Calculated properties

According to PBE+U, Mn₅LaSr₄O₁₃ (space group Pm, no. 6) has a lattice constant a of 8.793 Å, a lattice constant b of 3.882 Å, a lattice constant c of 8.830 Å and a β of the conventional cell of 90.20 °.

At the PBE+D3(BJ) level, HgCdI₄ (space group P-4m2, no. 115) shows a lattice constant a of 4.401 Å, a lattice constant c of 12.47 Å, a density of 5.641 g/cm³ and a mean distance to the nearest neighbour of 2.826 Å.

According to PBEsol, In₂Cu (space group P-3m1, no. 164) (under 1 GPa) has a lattice constant a of 3.299 Å, a lattice constant c of 6.283 Å, a density of 8.222 g/cm³, a mean distance to the nearest neighbour of 2.680 Å, a shortest distance from In to its first shell of neighbours of 2.680 Å and a longest distance from In to its first shell of neighbours of 2.680 Å.

According to PBE, Al₂NP (space group P-4m2, no. 115) (biaxially strained by +0.8% in the (110) plane) has a lattice constant a of 3.504 Å, a lattice constant c of 4.954 Å, a density of 2.701 g/cm³, a mean distance to the nearest neighbour of 2.081 Å, a shortest distance from N to its first shell of neighbours of 2.005 Å and a longest distance from N to its first shell of neighbours of 2.005 Å.

According to PBEsol, Li₄NCl (space group R-3m, no. 166) (biaxially strained by -3% in the (0001) plane) has a lattice constant a of 3.504 Å, a lattice constant c of 19.88 Å, a density of 1.821 g/cm³, a mean distance to the nearest neighbour of 2.047 Å, a shortest distance from Cl to its first shell of neighbours of 2.459 Å and a longest distance from Cl to its first shell of neighbours of 2.459 Å. In experiments on unstrained Li4NCl (R-3m), a = 3.662, c = 19.772 Å (powder).

According to PBE, MoHfN₂ (space group P-3m1, no. 164) has a lattice constant a of 2.961 Å, a lattice constant c of 5.798 Å, a density of 11.40 g/cm³, a mean distance to the nearest neighbour of 2.229 Å, a shortest distance from N to its first shell of neighbours of 2.217 Å and a longest distance from N to its first shell of neighbours of 2.266 Å.

At the PBEsol level, Al₈MoTi₃ (space group Imm2, no. 44) (under uniaxial strain of -1% in the [100] direction) shows a lattice constant a of 3.870 Å, a lattice constant b of 3.933 Å, a lattice constant c of 24.15 Å, a density of 4.114 g/cm³, a mean distance to the nearest neighbour of 2.682 Å and a shortest distance from Al to its first shell of neighbours of 2.639 Å.

At the PBE level, InSc₇N₈ (space group P2/m, no. 10) shows a lattice constant a of 5.564 Å, a lattice constant b of 3.216 Å, a lattice constant c of 10.64 Å, a density of 4.794 g/cm³, a mean distance to the nearest neighbour of 2.250 Å and a β of the conventional cell of 99.83 °.

At the PBEsol level, BaMn2As2 (space group I4/mmm) (at 20 GPa) shows a lattice constant a of 3.654 Å, a lattice constant c of 12.32 Å, a density of 8.018 g/cm³, a mean distance to the nearest neighbour of 2.454 Å and a mean distance from the Mn site to its 4 nearest neighbours of 2.295 Å.

According to PBEsol, GaScB₂N₄ (space group Amm2, no. 38) (under uniaxial strain of +1% in the [010] direction) has a lattice constant a of 2.863 Å, a lattice constant b of 5.705 Å, a lattice constant c of 8.808 Å, a density of 4.440 g/cm³, a mean distance to the nearest neighbour of 1.720 Å and a shortest distance from B to its first shell of neighbours of 1.594 Å.

According to PBEsol, FeVC (space group P3m1, no. 156) (under uniaxial strain of +1.6% in the [0001] direction) has a lattice constant a of 2.844 Å, a lattice constant c of 4.233 Å, a density of 6.653 g/cm³, a mean distance to the nearest neighbour of 1.931 Å, a shortest distance from C to its first shell of neighbours of 1.898 Å and a longest distance from C to its first shell of neighbours of 1.996 Å.

At the PBEsol level, TiWSi4 (space group F222) (+1.6% biaxial strain in the (001) plane) shows a lattice constant a of 4.728 Å, a lattice constant b of 8.325 Å, a lattice constant c of 8.464 Å, a density of 6.860 g/cm³, a mean distance to the nearest neighbour of 2.500 Å and a shortest distance from Ti to its first shell of neighbours of 2.540 Å.

At the PBE+U level, Cr₄CoMn₇O₁₆ (space group C222, no. 21) shows a lattice constant a of 8.331 Å, a lattice constant b of 8.951 Å and a lattice constant c of 8.529 Å.

According to PBE, Co₁₀LaHo (space group Imm2, no. 44) has a lattice constant a of 7.867 Å, a lattice constant b of 8.576 Å and a lattice constant c of 5.012 Å.

According to PBE, Al₃Ga₂P₅ (space group I-4m2, no. 119) has a lattice constant a of 3.896 Å, a lattice constant c of 27.48 Å, a density of 2.987 g/cm³, a mean distance to the nearest neighbour of 2.383 Å, a shortest distance from Al to its first shell of neighbours of 2.380 Å and a longest distance from Al to its first shell of neighbours of 2.384 Å.

At the PBE level, Cd₄SSeTe₂ (space group Pm, no. 6) (under 0.5 GPa) shows a lattice constant a of 6.281 Å, a lattice constant b of 4.466 Å, a lattice constant c of 8.960 Å, a density of 5.390 g/cm³, a mean distance to the nearest neighbour of 2.664 Å and a shortest distance from Cd to its first shell of neighbours of 2.568 Å.